DFT results

Ga4NAs2Sb (I-42m) by DFT-HSE06 → calculated Eg 0.98 eV
L10 NiPd by DFT-r2SCAN (remark: doubtful) → D(E) averaged from about 0.4 eV below to about 0.4 eV above EF 1.330 states/eV per atom, highest zone-center phonon frequency of the computed cell 237.0 1/cm, maximum local spin moment 0.869 μB
L21 MnFe2Ge by DFT-r2SCAN → magnetization M 1.69 μB per atom; vs expt.: MnFe2Ge (hexagonal DO19, P63/mmc): saturation moment per atom = 1.212 μB (5 K, vibrating sample magnetometry)
InSn (P4/mmm), at 2 GPa by DFT-PBEsol → atomic volume 25.2 Å3/atom
Au3Sn2Pb (R32, No. 155) by DFT-HSE06 → D(E) averaged from about 0.4 eV below to about 0.4 eV above EF 0.315 states/eV per atom
CdHgZn2Se3Te (P1) by BEEF-vdW → highest zone-center phonon frequency of the computed cell 191.9 1/cm
CsLi2SbBr6 (R-3, No. 148) by r2SCAN+D3(BJ) → softest optical mode frequency at q = 0 (negative if unstable) 32.33 1/cm, one-third of the trace of the high-frequency dielectric tensor 3.205, isotropically averaged refractive index n(λ → ∞) 1.790, birefringence (ne − no) -0.205
ordered W0.75Mo0.25S0.75Se1.25 (P3m1, No. 156), (0001) in-plane biaxial strain of -2% by r2SCAN+D3(BJ) → softest optical mode frequency at q = 0 (negative if unstable) 17.11 1/cm
Ti3Si4C7 (R3m, No. 160) by BEEF-vdW → enthalpy of formation -0.17 eV atom⁻¹
BaLa (Cmmm, No. 65) by WC → D(E) averaged from about 0.2 eV below to about 0.2 eV above EF 1.641 states/eV per atom, average electron speed at the Fermi level 2.655 10⁵ m/s, Drude ħω_p (rms average over x, y and z) 3.689 eV, directionally averaged resistivity–mean free path product 14.29 10⁻¹⁶ Ω m²
Ir3PtCu4 (P4/mmm), on the lattice of Ir3PtAl4 by rVV10 → D(E) averaged from about 0.2 eV below to about 0.2 eV above EF 1.649 states/eV per atom
ordered Mg0.5Hg0.5Te (Amm2, No. 38) by MACE-MPA-0 (machine-learned potential) → enthalpy of formation -0.49 eV atom⁻¹
Sn3Ge2C (I-4m2, No. 119), -1% uniaxial deformation along [001] by DFT-HSE06 (remark: without LO-TO splitting) → highest-frequency Γ mode without LO–TO splitting 464 1/cm
Ta2W2CN3 (P3m1, No. 156) by DFT-r2SCAN → D(E) averaged from about 0.2 eV below to about 0.2 eV above EF 0.243 states/eV per atom
Ag2PbSiS2Se2 (C2) by DFT-r2SCAN → εs 27.8
Rb2AgRhF6 (Fm-3m, No. 225), at the lattice parameters of Cs2AgRhF6 by DFT-PBEsol → calculated Eg 1.19 eV
InVO4-III, +1.6% strain along the [100] axis, no transverse cell relaxation by PET-OMat-S+D3(BJ) (machine-learned potential) → strain energy per atom 2.110 meV per atom, uniaxial stress σ (positive in tension) 3.068 GPa
Hf2AlC (R-3m, No. 166) by DFT-PBEsol → enthalpy of formation -0.70 eV atom⁻¹
LiYTe2 (I41/amd, No. 141) by DFT-r2SCAN → atomic volume 29.1 Å3/atom
Rh2In2Sn (P-3m1, No. 164) by BLYP → softest optical mode frequency at q = 0 (negative if unstable) 84.62 1/cm
La4Pt2Cu5Ag (Fmm2, No. 42) by DFT-PBEsol → enthalpy of formation -0.43 eV atom⁻¹
RbAgMg2Sb2 (P4mm, No. 99) by MS-B86bl → atomic volume 32.6 Å3/atom
PtCu4 (I4/m) by BEEF-vdW → D(E) averaged from about 0.4 eV below to about 0.4 eV above EF 0.357 states/eV per atom
ordered CuIn0.5Ga0.5Te2 (I-4, No. 82) by DFT-r2SCAN → crystallographic density Dx 5.921 g/cm^3, mean nearest-neighbor separation 2.615 angstrom, a 6.130 angstrom, lattice constant c 12.27 angstrom, average distance from the Te site to its 4 nearest neighbors 2.659 angstrom